Calculated properties

r2SCAN meta-GGA run on wurtzite GaN (P63mc) finished: V/N = 11.4 A^3/atom [measured: volume = 11.52 Å³/atom (diffraction)]
MACE-MPA-0+D3(BJ) (machine-learned potential) run on ordered InP0.75As0.25 (Amm2) finished: arithmetic mean of the Voigt and Reuss shear moduli = 25.85 GPa, Young's modulus E in the Hill approximation = 68.88 GPa, Poisson's ratio (Voigt–Reuss–Hill average) = 0.332, calculated Vickers hardness (empirical relation) = 3.903 GPa, aggregate compressional wave velocity V_P = 4.584 km/s, v_t (polycrystal) = 2.297 km/s
DFT (PBE) run on ordered Si0.25Ge0.75 (P3m1) (remark: doubtful: the gap is so narrow that the bands may be crossed or inverted) finished: calculated energy band gap = 0.14 eV
DFT (PBE) run on AlSb (F-43m) finished: V/N = 30.1 A^3/atom [measured: volume = 28.86 Å³/atom (diffraction)]
rev-vdW-DF2 run on CdI2-type hafnium(IV) selenide finished: elastic stiffness constant C33 = 39.16 GPa, elastic stiffness constant C44 = 11.23 GPa, Poisson's ratio (Voigt–Reuss–Hill average) = 0.220
PBE0 run on wurtzite indium mononitride finished: calculated energy band gap = 1.53 eV [measured: band gap = 0.7 eV (approximate)]
DFT (PBEsol) run on AgTaAs2 (R-3m) finished: electronic density of states near the Fermi level (within about 0.2 eV) = 0.390 states/eV per atom, average v_F = 4.146 10⁵ m/s
rev-vdW-DF2 run on lead monosulfide (Fm-3m), lattice fixed to that of PbSe finished: calculated energy band gap = 0.68 eV [measured: unstrained PbS (galena, Fm-3m): band gap = 0.4 eV]
DFT (PBE) run on W3Ge2Si4 (Cm), under 8 GPa pressure finished: V/N = 13.7 A^3/atom
DFT (PBE) run on TaAl5 (R-3c), [0001] axis strained uniaxially by +0.75% finished: V/N = 16.4 A^3/atom
rigid-ion Morse (force field) run on ordered Zr0.5Ti0.5O2 (P2/c), under biaxial strain of +2% in the (010) plane finished: energy relative to the unstrained structure = 7.201 meV atom⁻¹, ⟨σ_∥⟩ (tension positive) = 4.470 GPa
DFT-LDA run on LiInPI (R3m) (remark: doubtful) finished: hole eff. mass (directional harmonic avg.) = 0.373 m_0
r2SCAN meta-GGA run on cesium thallium trichloride (Fm-3m) finished: electron effective mass = 0.32 m_0
DFT (PBE) run on Ru2NiAl3 (Pmmm) finished: calculated energy band gap = 0.00 eV
DFT (PBE) run on Co2Pt2PdNi (C2/m), under 3 GPa pressure finished: electronic density of states near the Fermi level (within about 0.2 eV) = 1.075 states/eV per atom, DOS spin polarization near E_F = -58.84 %, maximum spin magnetic moment on a single atom = 1.918 μB
DFT (PBEsol) run on Pb2STe (Pmm2) (remark: doubtful) finished: hole eff. mass (directional harmonic avg.) = 0.119 m_0
DFT (PBE) run on WS2, sheet, -1% biaxial strain in its plane (remark: without LO-TO splitting) finished: highest Γ-point phonon frequency = 428 cm⁻¹
r2SCAN meta-GGA run on Ga4As3Bi (Pmm2) (remark: without LO-TO splitting) finished: highest Γ-point phonon frequency = 262 cm⁻¹
r2SCAN meta-GGA run on ZrSi3Ge4 (Pmm2) finished: V/N = 23.4 A^3/atom
DFT (PBEsol) run on SnSb2Te4 (I-4m2), [001] axis strained uniaxially by -1% finished: energy relative to the unstrained structure = 0.844 meV atom⁻¹, σ (uniaxial, tension positive) = -0.910 GPa
DFT-LDA run on Ta2SnS6 (C2/m) finished: electronic density of states near the Fermi level (within about 0.2 eV) = 0.229 states/eV per atom
PET-OMat-S (machine-learned potential) run on TaMo3CN (Cm) finished: lowest zone-center optical phonon frequency (negative if imaginary) = 117.8 cm⁻¹
DFT (PBE) run on Ga3Sb2PAs4 (R3m), lattice fixed to that of Ga3Al2PAs4 finished: electronic density of states near the Fermi level (within about 0.2 eV) = 0.449 states/eV per atom
DFT-LDA run on boron nitride (P-6m2), under biaxial strain of +1.5% in the (0001) plane (remark: doubtful) finished: electron effective mass = 0.80 m_0
DFT (PBE) run on Pb2AlTaO6 (Fm-3m), lattice fixed to that of Ba2AlTaO6 (remark: without LO-TO splitting) finished: highest Γ-point phonon frequency = 746 cm⁻¹
HSE06@PBE run on InGaSeTe (R3m), +1.5% biaxial strain in the (0001) plane finished: calculated smallest valence-to-conduction band gap at the same k-point = 0.276 eV
DFT (PBEsol) run on CdZnW2O8 (P2), under biaxial strain of -0.8% in the (100) plane finished: V/N = 11.6 A^3/atom
GW (G0W0 from PBE) run on W2SSeTe2 (P3m1), under biaxial strain of -1.5% in the (0001) plane finished: calculated smallest valence-to-conduction band gap at the same k-point = 1.622 eV
LAK run on Ti2Ru4RhAl3 (P4mm) (remark: doubtful: the k-mesh, or the interpolation on it, may be too coarse) finished: electronic density of states near the Fermi level (within about 0.2 eV) = 0.432 states/eV per atom
r2SCAN meta-GGA run on Mn2FePtZn4 (Pmmm), +2% uniaxial strain along [100] finished: magnetic moment per atom = 1.25 Bohr magnetons per atom
DFT-LDA run on ScGe2SbS5 (P3m1) finished: elastic stiffness constant C13 = 30.14 GPa, elastic stiffness constant C33 = 85.75 GPa, elastic stiffness constant C44 = 34.05 GPa
r2SCAN meta-GGA run on ordered Mg0.2Zn0.8S (R3m) finished: V/N = 20.2 A^3/atom